Computed values

| Formula | Symmetry | Case | Method | Remark | Result | lab value |
|---|---|---|---|---|---|---|
| TaNb$_2$TiCo$_8$ | #156 | under uniaxial strain of +1% in the [0001] direction | DFT-PBE | - | average transverse strain -0.274 % | - |
| SrTiO$_3$ | #99 | at p = 1.5 GPa | MACE-MPA-0 (machine-learned potential) | - | average volume per atom 12.2 Å3/atom | SrTiO3 (Pm-3m) at ambient pressure: volume 11.91 Å³/atom (diffraction) |
| MgCdGe$_2$O$_4$ | #6 | - | DFT-r2SCAN | - | average volume per atom 14.2 Å3/atom | - |
| MgSnN$_2$ | #160 | fixed MgGeN$_2$ cell | DFT-r2SCAN | without LO-TO splitting | top zone-centre optical mode 788 cm-1 | - |
| CdZnSe2 | P3m1 | - | Stillinger-Weber (force field) | - | average volume per atom 25.1 Å3/atom | - |
| chalcopyrite ZnSiAs$_2$ | #122 | - | DFT-PBEsol | - | lowest q = 0 optical phonon frequency ν$_{opt}$ (minus sign if imaginary) 70.87 cm-1 | - |
| Na$_2$SnMoO$_6$ | #148 | - | DFT-PBEsol | - | average electron effective mass 0.77 m₀ | - |
| L10 NiZn | P4/mmm | -0.8% biaxial strain in the (001) plane | DFT-PBE | - | relative change in the (001) interplanar spacing 1.268 % | - |
| Sb4Se3Te3 | - | sheet, +2.25% uniaxial strain along a shortest lattice vector, other dimensions held | DFT-PBE | - | energy difference ΔE with respect to the unstrained lattice 2.949 meV per atom; in-plane uniaxial stress (+ tensile, − compressive) 1.381 N/m | - |
| MgGeO$_3$ | #155 | - | DFT-PBE | - | average electron effective mass 0.29 m₀ | - |
| CaTiO$_3$ | #160 | - | PBE0 | - | computed minimum vertical band gap 5.254 eV | CaTiO3 (orthorhombic perovskite, Pnma): smallest direct gap 3.5 eV (Gamma-Gamma, approximate) |
| Ni$_4$SiGe$_3$ | #6 | under uniaxial strain of +1.5% in the [100] direction | SevenNet-0 (machine-learned potential) | - | average volume per atom 13.3 Å3/atom | - |
| anti-Ruddlesden–Popper Ca4As2O | I4/mmm | - | r2SCAN+D3(BJ) | - | computed minimum vertical band gap 1.801 eV | - |
| rock-salt AgBr | - | at p = 3 GPa | DFT-PBE | - | average volume per atom 23.4 Å3/atom | AgBr (Fm-3m) at ambient pressure: volume 24.07 Å³/atom (diffraction) |
| Ag$_2$PdSn | #156 | - | DFT-r2SCAN | - | density 9.831 g/cm³; ⟨d$_{NN}$⟩ 2.782 Å; lattice parameter a 3.105 Å; unit-cell parameter c 8.917 Å; average nearest-neighbor distance at the 12-coordinate Pd site 2.940 Å | - |
| wurtzite AlSb | P63mc | -1.5% uniaxial strain along [0001] | DFT-r2SCAN | without LO-TO splitting | top zone-centre optical mode 330 cm-1 | unstrained AlSb (F-43m): highest zone-centre phonon 319 cm⁻¹ (infrared reststrahlen reflectivity) |
| AgCoO$_2$ | #166 | shear strain of +3% between the [0001] and [11-20] directions | PET-OMat-S+D3(BJ) (machine-learned potential) | - | lowest q = 0 optical phonon frequency ν$_{opt}$ (minus sign if imaginary) 93.25 cm-1 | - |
| HgMgSeTe | #123 | - | DFT (LDA) | - | electronic density of states near the Fermi level (within about 0.2 eV) 0.270 states/eV per atom; average Fermi velocity 7.786 10⁵ m/s | - |
| Al2NAs | Pmn21 | +2% uniaxial strain along [100], other dimensions held | DFT-PBE | - | electronic density of states near the Fermi level (within about 0.2 eV) 0.071 states/eV per atom | - |
| MgMnSe$_2$ | #115 | at p = 0.5 GPa | PBE+U | - | computed band gap E$_g$ 2.54 eV | - |
| PbZnSSe | P4/mmm | - | MACE-MPA-0 (machine-learned potential) | - | c$_{44}$ 18.87 GPa; isotropic Poisson ratio (VRH) 0.305; polycrystalline P-wave velocity 3.685 km/s; polycrystalline transverse sound velocity 1.952 km/s; Debye characteristic temperature from elastic data 225.7 K | - |
| SrSnO$_2$ | #99 | - | TASK | doubtful | hole effective mass m$_h$* harmonically averaged over directions 0.686 m₀ | - |
| Ti2CN | P3m1 | - | GFN1-xTB (tight binding) | - | average volume per atom 9.5 Å3/atom | - |
| double perovskite ScPb$_2$SbO$_6$ | - | - | DFT-PBE | without LO-TO splitting | top zone-centre optical mode 755 cm-1 | - |